MnMg4O5 [I4/m] by r2SCAN+rVV10 → net magnetic moment 0.00 μB per atom
TaNiNdCaO6 [P-1] by r2SCAN+U (remark: without LO-TO splitting) → highest zone-center phonon frequency 777 cm⁻¹
ordered Hf1.5Ti1.5C2Bi [P3m1] by r²SCAN → net magnetic moment 0.00 μB per atom
TaTiTe4 [P2/m] by r2SCAN+rVV10 → volume 27.4 Å³ per atom
RhAgSe2 [R3m] by r2SCANh → formation energy -0.43 eV per atom
LiScTe2 [R-3m], (0001) surface by r²SCAN → ionization potential 3.87 eV
ZnBe2 [Fd-3m] by r²SCAN → volume 9.8 Å³ per atom
rhombohedral FeLaO3 by r2SCAN+U → volume 12.2 Å³ per atom [expt.: FeLaO3 (Pnma): volume 12.11 Å³/atom (diffraction)]
TiHfSiN4 [P4_122], (211) face by r²SCAN → surface energy 1.70 J/m²
alpha-V2Zn2O7 by r²SCAN → hole self-trapping energy 0.10 eV, depth of the self-trapped hole's level 0.52 eV
MoY2Ba3O9 [Immm] by HSE → computed band gap 2.76 eV
CaBe2N2 [I4/mcm] by r²SCAN → volume 10.6 Å³ per atom
MoSn5Cd6Cu12Te18Se5Br [P1] by r2SCAN+rVV10 → volume 28.2 Å³ per atom
Sn6NiCo2 [Immm], slab: large by r²SCAN → adsorption energy of H by r2SCAN -0.19 eV, adsorption energy of O by r2SCAN 0.90 eV, adsorption energy of H less that of O by r2SCAN -1.09 eV
TaScYb2O6 [R3] by a fit to the RPA's screening (on r2SCAN's bands) → inverse range of the screening 1.36 Å⁻¹
Ta2Zn2NaF15 [P2/c] by r²SCAN → bulk modulus 13 GPa